DFT results

With SCAN, we obtain for AgYSTe (R3m, #160) (at the lattice parameters of AgInSTe) a calculated smallest valence-to-conduction band gap at the same k-point of 1.772 eV.
Calculations on AlNbO4 (P-4m2) with PBEsol yield a calculated smallest valence-to-conduction band gap at the same k-point of 2.250 eV.
With HSE06@PBE, we obtain for NaLaZr2O6 (I-42m) a calculated smallest valence-to-conduction band gap at the same k-point of 5.717 eV.
With r2SCAN+rVV10, we obtain for Bi₂S₃ (bismuth trisulfide) (R3̄m, #166) a calculated smallest valence-to-conduction band gap at the same k-point of 0.972 eV. As measured, Bi2S3 (Pnma) has a smallest direct gap of 1.7 eV (electrodeposited film).
Calculations on GeHfO₃ (Amm2, #38) with HSE06@PBE yield a calculated smallest valence-to-conduction band gap at the same k-point of 4.210 eV.
With GFN1-xTB (tight binding), we obtain for W4SeS7 (Cm) (-2.4% biaxial strain in the (100) plane) a calculated smallest valence-to-conduction band gap at the same k-point of 1.731 eV.
Calculations on zinc-blende gallium mononitride (F4̄3m, #216) with GW (G0W0 from PBE) yield a calculated smallest valence-to-conduction band gap at the same k-point of 2.623 eV. When it is measured, the band gap is 3.3 eV (zincblende, 0 K, direct).
Calculations on alpha-quartz silicon(IV) oxide (P3₂21, #154) (pressure: 3 GPa) with r2SCAN yield a calculated smallest valence-to-conduction band gap at the same k-point of 7.090 eV. In experiments on SiO2 (P42/mnm) at ambient pressure, the optical gap is 8.75 eV (single crystal, 290 K, optical absorption threshold).
Calculations on monoclinic gallia with r2SCAN yield a calculated smallest valence-to-conduction band gap at the same k-point of 2.968 eV. When it is measured, the smallest direct gap is 4.9 eV (β, ARPES).
With r2SCAN+D3(BJ), we obtain for ordered CsI₀.₇₅Br₀.₂₅ (Im3̄m, #229) (pressure: 1.5 GPa) a calculated smallest valence-to-conduction band gap at the same k-point of 4.629 eV.
Calculations on a sheet of CdCl2 (+3% uniaxial strain in its plane, at right angles to a shortest lattice vector) with LDA yield a calculated smallest valence-to-conduction band gap at the same k-point of 3.783 eV.
With GW (G0W0 from PBE), we obtain for A-type lutetium(III) oxide (remark: doubtful) a calculated smallest valence-to-conduction band gap at the same k-point of 4.250 eV. Measurements on Lu2O3 (cubic, Ia-3) find a band gap of 5.8 eV.